| Compound | Space group | System | Functional | Atomic volume [A^3/atom] | experiment |
|---|---|---|---|---|---|
| chalcopyrite AgAlSe2 | - | - | r2SCAN | 25 | volume 23.83 Å³/atom (diffraction) |
| cubic Mn3SbF12 | No. 229 | - | PBE+U | 17 | - |
| rhombohedral CdPSe3 | No. 148 | +1% (0001) biaxial strain | PET-OMAD-S+D3(BJ) (machine-learned potential) | 23 | - |
| monoclinic Sc3Y2Al3N8 | No. 8 | -0.8% (010) biaxial strain | PBE | 11 | - |
| InGa2Bi3 | P3m1 | -1.6% biaxial strain in the (0001) plane | PBEsol | 33 | - |
| MgSnO2 | P4mm | at 6 GPa | PBEsol+D3 | 15 | - |
| orthorhombic Fe5Co2 | No. 69 | +2.4% (001) biaxial strain | PET-OMat-S (machine-learned potential) | 12 | - |
| Hf2GaAl | Cmmm | - | LDA | 18 | - |
| Ta3CN2 | Imm2 | Imm2 order with 33% unlike pairs | PBE | 11 | - |
| tetragonal HfZrO4 | No. 115 | under an applied pressure of 12 GPa | PBEsol | 10 | - |
| SnGa4Se7 | Pc | +0.5% uniaxial strain along [001] | PET-OMAD-S (machine-learned potential) | 26 | unstrained SnGa4Se7 (Pc): volume 26.25 Å³/atom (293 K, diffraction) |
| tetragonal Pb2HfSnO6 | No. 123 | - | PBEsol | 14 | - |
| Al2PAs | R3m | - | PBE+D3 | 22 | - |
| orthorhombic SrAl2TiO6 | No. 44 | -2% (010) biaxial strain | PBE | 10 | - |
| SnMgSe2 | P4mm | - | r2SCAN+rVV10 | 28 | - |
| trigonal AlBN2 | No. 156 | - | MACE-MPA-0 (machine-learned potential) | 8 | - |